Computed values

At the r2SCAN meta-GGA level, trigonal SrMn2As2 (P-3m1) (remark: not the ground state; doubtful: it relaxed to a cell whose proportions differ from the given one's by over 8%; without LO-TO splitting) shows a highest phonon wavenumber at q = 0 (without LO–TO splitting) of 199 cm⁻¹.
According to r2SCAN meta-GGA, tetragonal BaMgGeSe4 (P4/nbm) (remark: without LO-TO splitting) has a highest phonon wavenumber at q = 0 (without LO–TO splitting) of 340 cm⁻¹.
At the DFT (PBEsol) level, monoclinic Rb3At2IBr3Cl3 (Cm) (remark: without LO-TO splitting) shows a highest phonon wavenumber at q = 0 (without LO–TO splitting) of 236 cm⁻¹.
According to HSE06 hybrid DFT, tetragonal Zr2As (I4/mmm) (uniaxial [001] strain of +2%) (remark: without LO-TO splitting) has a highest phonon wavenumber at q = 0 (without LO–TO splitting) of 309 cm⁻¹.
At the DFT (PBEsol) level, orthorhombic W5Au (Cmmm) (constrained to the Ta5Au lattice) (remark: without LO-TO splitting) shows a highest phonon wavenumber at q = 0 (without LO–TO splitting) of 164 cm⁻¹.
At the PET-MAD-S 1.6 (machine-learned potential) level, orthorhombic HfIrCu (Cmcm) ((010) in-plane biaxial strain of -2.25%, no out-of-plane cell relaxation) (remark: without LO-TO splitting) shows a highest phonon wavenumber at q = 0 (without LO–TO splitting) of 266 cm⁻¹.
According to r2SCAN meta-GGA, orthorhombic GaAl2N3 (Imm2) (at 10 gigapascals) (remark: without LO-TO splitting) has a highest phonon wavenumber at q = 0 (without LO–TO splitting) of 775 cm⁻¹.
At the PET-OMAD-S (machine-learned potential) level, tetragonal HfNb2Al (P4/mmm) (remark: without LO-TO splitting) shows a highest phonon wavenumber at q = 0 (without LO–TO splitting) of 320 cm⁻¹.
According to DFT (PBEsol), NbAs (I41md) (remark: without LO-TO splitting) has a highest phonon wavenumber at q = 0 (without LO–TO splitting) of 271 cm⁻¹. In the lab, NbAs (I41md) shows a highest zone-centre phonon of 275 cm⁻¹ (body-centred tetragonal, non-centrosymmetric (C4v), single crystal, 300 K, Raman spectroscopy).
At the r2SCAN meta-GGA level, orthorhombic MgCdSSe (Pmm2) (+1.6% biaxial strain parallel to (010)) (remark: without LO-TO splitting) shows a highest phonon wavenumber at q = 0 (without LO–TO splitting) of 316 cm⁻¹.
At the HSE06 hybrid DFT level, tetragonal Ti4PdHg (P4/mmm) (constrained to the Zr4PdHg lattice) (remark: without LO-TO splitting) shows a highest phonon wavenumber at q = 0 (without LO–TO splitting) of 234 cm⁻¹.
According to r2SCAN meta-GGA, orthorhombic SrO2 (strontium peroxide) (Cmcm) (+1% biaxial strain parallel to (001)) (remark: without LO-TO splitting) has a highest phonon wavenumber at q = 0 (without LO–TO splitting) of 879 cm⁻¹. In the lab, unstrained SrO2 (I4/mmm) shows a highest zone-centre phonon of 865 cm⁻¹ (powder, Raman).